Simulation summary

Ge6PdPtSr2 (Amm2, No. 38); HSE06; formation energy: -0.62 eV per atom
RuTi (Cmmm, No. 65); SG4; formation energy: -0.39 eV per atom [observed: RuTi (Pm-3m): formation enthalpy = -0.798 eV per atom (by calorimetry)]
Na2ZnSiSe4 (I-42m); PBEsol; formation energy: -0.78 eV per atom
BCo3Ti (Pm-3m, No. 221); r²SCAN; formation energy: -0.19 eV per atom
AlNaS2 (P-3m1, No. 164); PBEsol; formation energy: -1.23 eV per atom
InGa2As2Sb (Cm); PBEsol; formation energy: -0.16 eV per atom
AgAu6LiZn4 (I4/mmm, No. 139); r²SCAN; formation energy: -0.26 eV per atom
BaCaMg (I4mm, No. 107); PET-OMat-S (machine-learned potential); formation energy: -0.02 eV per atom
Al3CoNiRu (P4mm, No. 99); PBEsol; formation energy: -0.65 eV per atom
Nb4Pd (C2/m, No. 12); HSE06; formation energy: -0.12 eV per atom
HfCuIn (P63mc); LDA; formation energy: -0.24 eV per atom
Hf2SnS6 (C2/m); SevenNet-l3i5+D3(BJ) (machine-learned potential); formation energy: -1.31 eV per atom
FRb3Se (Pm-3m, No. 221); PBEsol; formation energy: -1.68 eV per atom
B2NP (Pmn2_1, No. 31); LDA; formation energy: -0.51 eV per atom
C4GeSi6Sn (Cm, No. 8); r²SCAN; formation energy: 0.49 eV per atom
InHSe (P-1); rVV10; formation energy: -0.30 eV per atom
Hg3Se4Zn (I-42m, No. 121); WC (remark: doubtful: it includes the strain energy of another functional's geometry); formation energy: -0.33 eV per atom
CaClO6Tl (P312, No. 149); PBEsol+D3(BJ) (remark: doubtful: it includes the strain energy of another functional's geometry); formation energy: -0.62 eV per atom
PdSnF6 (R-3m); MS0; formation energy: -1.69 eV per atom
TaTi2C (P63/mmc); OFR2 (remark: doubtful: it includes the strain energy of another functional's geometry); formation energy: -0.49 eV per atom
CN3V4 (Pmm2, No. 25); LAK; formation energy: -0.98 eV per atom
Ge5S2Se3 (R-3m, No. 166); HSE06; formation energy: -0.14 eV per atom
Ru3CuAl4 (P4/mmm); LDA (remark: doubtful: it includes the strain energy of another functional's geometry); formation energy: -0.60 eV per atom
BaCdF4 (Cmc21); r²SCAN; formation energy: -3.30 eV per atom